Ta<sub>3</sub>Al (Cmcm) | DFT (r2SCAN) | formation energy from the elements -0.19 eV atom⁻¹ [lab value: Ta3Al (phase not stated): formation enthalpy -37.2 kJ/mol (298 K, Knudsen effusion mass spectrometry)]
BaSrCu6Si2 (P21/m), 2 + 2 superlattice | hybrid DFT (HSE06) | formation energy from the elements -0.19 eV atom⁻¹
hexagonal hafnium silver nitride Hf2AgN (P63/mmc) | LDA+SOC (remark: doubtful: it includes the strain energy of another functional's geometry) | formation energy from the elements -1.08 eV atom⁻¹
CaCoAuGe<sub>2</sub> (I-4m2) | hybrid DFT (HSE06) (remark: doubtful) | mean atomic volume 19.1 A^3/atom
Rh<sub>3</sub>Fe (P6<sub>3</sub>/mmc) | TM (remark: doubtful: it includes the strain energy of another functional's geometry) | formation energy from the elements -0.02 eV atom⁻¹
Cu<sub>3</sub>AsSe<sub>2</sub>S<sub>2</sub> (P-42m), 2 + 2 superlattice | hybrid DFT (HSE06) | theoretical band-gap energy 0.00 eV
MnPd<sub>4</sub>Cu<sub>3</sub> (P4/mmm) | PBEsol+SOC | density of states within about 0.4 eV of the Fermi energy 0.510 states/eV per atom | largest on-site spin moment 3.818 μ_B | largest absolute orbital contribution to an atom's magnetic moment 0.016 μ_B
BaPdAgBi2 (P4/nmm) | DFT (PBEsol) | mean atomic volume 26.8 A^3/atom
Pt<sub>6</sub>AlGa (R-3m), 2 + 2 superlattice | DFT (PBEsol) | density of states within about 0.4 eV of the Fermi energy 0.582 states/eV per atom
Ca<sub>2</sub>Sn<sub>2</sub>AsP (P4mm) | DFT (PBEsol) | formation energy from the elements -0.76 eV atom⁻¹
Ba3Sr3Sn2O2 (R-3m), 1 + 1 superlattice | hybrid DFT (HSE06) | theoretical band-gap energy 0.00 eV
IrAl2 (Fm-3m) | DFT-LDA | formation energy from the elements -0.67 eV atom⁻¹
TaMnO<sub>2</sub>F<sub>4</sub> (P4/mmm), 1 + 1 superlattice | DFT (r2SCAN) | total magnetic moment per atom 0.48 Bohr magnetons per atom
TiMnCoGa (F-43m) | mBEEF (remark: doubtful) | theoretical band-gap energy 0.00 eV
Ba2Zn4Si3Ge (Amm2) | hybrid DFT (HSE06) | theoretical band-gap energy 0.00 eV
CsScCdS<sub>3</sub> (Cmcm) | DFT (PBEsol) (remark: doubtful: two programs disagree under PBEsol) | hole eff. mass (directional harmonic avg.) 0.578 m₀
Sc2AsS (R-3m) | DFT (r2SCAN) | formation energy from the elements -1.90 eV atom⁻¹
InGaBiAs (P-4m2), 2 + 2 superlattice | vdW-DF3-opt1 | density of states within about 0.4 eV of the Fermi energy 0.147 states/eV per atom
Cu<sub>2</sub>C<sub>2</sub>N<sub>2</sub>SeS (Pm), 1 + 1 superlattice | hybrid DFT (HSE06) | theoretical band-gap energy 3.27 eV
BeMgCdSSe<sub>2</sub> (Pmm2), 1 + 1 superlattice | PET-OMat-S (machine-learned potential) | bulk elastic modulus 56 GPa
antiperovskite Sr<sub>3</sub>SnO | DFT (PBEsol) | mean atomic volume 26.5 A^3/atom
AlB2 (P6/mmm) | PBEsol+SOC | mean atomic volume 8.5 A^3/atom
NaTiS2 (P-3m1) | HISS | theoretical band-gap energy 0.00 eV
NaLiTi<sub>2</sub>S<sub>4</sub> (P2<sub>1</sub>/m), 2 + 2 superlattice | HISS | mean atomic volume 16.8 A^3/atom
fluorite cerium(IV) oxide | rev-vdW-DF2 | polycrystalline longitudinal elastic wave velocity v<sub>l</sub> 6.078 km s⁻¹ | polycrystalline shear wave velocity 3.055 km s⁻¹ | elastic Debye temperature θ<sub>D</sub> 427.5 K [lab value: longitudinal speed of sound 6.357 km/s (cubic fluorite, ceramic, ultrasonic time of flight in Paris-Edinburgh press), transverse speed of sound 3.39 km/s (cubic fluorite, ceramic, ultrasonic time of flight in Paris-Edinburgh press), Debye temperature 455 K (polycrystal, calorimetric, T^3 term of the heat capacity below 10 K)]
MnCdSe2 (P-3m1), 3 + 3 superlattice | DFT (r2SCAN) (remark: not the ground state) | total magnetic moment per atom 1.25 Bohr magnetons per atom
Po<sub>3</sub>P<sub>2</sub> (R-3m) | rev-vdW-DF2 | mean atomic volume 27.8 A^3/atom
Te2As2S, sheet, two layers, turned 180°, Te over S | r²SCAN+D3(BJ) | E<sub>vac</sub> − E<sub>VBM</sub> 4.92 eV
L12 NbCo<sub>3</sub> (Pm-3m) | DFT (r2SCAN) | formation energy from the elements -0.01 eV atom⁻¹ [lab value: NbCo3 (phase not stated): formation enthalpy -14.1 kcal/mol (298 K)]
Ti<sub>4</sub>SnSb (P-6m2), 1 + 1 superlattice | SevenNet-0 (machine-learned potential) | formation energy from the elements -0.45 eV atom⁻¹
AlAg (P-6m2), 1 + 1 superlattice | EAM (force field) (remark: doubtful: it relaxed to a cell whose proportions differ from the given one's by over 8%) | polycrystalline shear modulus in the Voigt-Reuss-Hill approximation 31.08 GPa | VRH Young's modulus 85.05 GPa | Poisson's ratio (Hill) 0.368 | polycrystalline longitudinal elastic wave velocity v<sub>l</sub> 4.735 km s⁻¹ | polycrystalline shear wave velocity 2.163 km s⁻¹ | elastic Debye temperature θ<sub>D</sub> 283.1 K
La<sub>2</sub>Rh<sub>4</sub>Si<sub>4</sub>ON (P4/mmm), 1 + 1 superlattice | SCAN | density of states within about 0.4 eV of the Fermi energy 0.358 states/eV per atom